Q: What does r2SCAN meta-GGA give for AgBeAlO₃ [#156] (temperature: 300, grain: 20)?
A: The maximum directional lattice thermal conductivity at 300 K from the Boltzmann transport equation with r2SCAN is 60.78 W m⁻¹ K⁻¹, the directionally averaged lattice thermal conductivity κ_l at 300 K for a monoisotopic composition (Peierls–Boltzmann equation, r2SCAN) is 49.31 W m⁻¹ K⁻¹, the 4-phonon to total scattering rate ratio for heat-carrying modes (phonon BTE, r2SCAN, 300 K) is 8.6 %, the phonon mean free path at 50% cumulative lattice thermal conductivity at 300 K (BTE, r2SCAN) is 37.0 nm, the r2SCAN phonon thermal conductivity in the a direction at 300 K from Boltzmann transport theory is 60.78 W m⁻¹ K⁻¹ and the κ_lat,b (300 K, BTE, r2SCAN) is 60.78 W m⁻¹ K⁻¹.

Task: estimate the r2SCAN+U result for RbFeO₂ [#92].
Answer: mean atomic volume 17 Å3/atom
In the lab, RbFeO2 (Pbca) shows a volume of 16.86 Å³/atom (298 K, diffraction).

Task: estimate the r2SCANh result for KCuSb₂Te₄ [#160].
Answer: computed lowest direct bandgap 0.95 eV, density 5.55 g/cc and signed distance to the hull of all other phases (positive above) 48 meV atom⁻¹

Q: What does perturbation theory (r2SCAN) give for AgBi₅S₈ [#12] (temperature: 600, bands: hse06, carriers: holes, doping: 19)?
A: The electronic dielectric constant supplied to AMSET is 12.2.

Q: What does HSE06 hybrid DFT give for TmOBr [#166] (remark: 4f levels left out)?
A: The computed band gap is 5.0 eV.

Q: What does r2SCAN meta-GGA give for VRu₂Rh₈Ir [#123]?
A: The intermediate-to-maximum principal plasma frequency ratio is 1, the planar-surface α_s is 20 %, the light transmittance τ_v of a layer of thickness 10 nm under daylight illumination is 8 %, the −ε_1/ε_2 at 633 nm is 0.78, the R at 633 nm is 79 % and the reflectance difference between polarizations at 633 nm is 1 points.

Q: What does r2SCAN meta-GGA give for CaLaMg2Au3Te2 [P4/nmm]?
A: The mean atomic volume is 26 Å3/atom.

Q: What does HSE06 hybrid DFT give for ordered Hg₀.₅Zn₀.₅Se [#33]?
A: The mean atomic volume is 26 Å3/atom.

Q: What does r2SCAN+rVV10 give for Mo4BS8Br3 [P-6]?
A: The mean atomic volume is 22 Å3/atom.

Task: estimate the r2SCAN+rVV10 result for KTmSe₂ [#166] (remark: 4f moments left out).
Answer: magnetization M 0.0 Bohr magnetons per atom
In the lab, it shows a saturation moment per atom of 1.55 μB (in a saturating field, along c, 2 K, isothermal magnetization).

Q: What does r2SCAN meta-GGA give for Fe₃Al₇N₁₀ [#160]?
A: The E_f is -1.2 eV/atom.

Task: estimate the optB86b-vdW result for Ti₂CH₂ [#164].
Answer: density 4.41 g/cc, signed distance to the hull of all other phases (positive above) 46 meV atom⁻¹ and DOS at the Fermi level 0.22 per eV per atom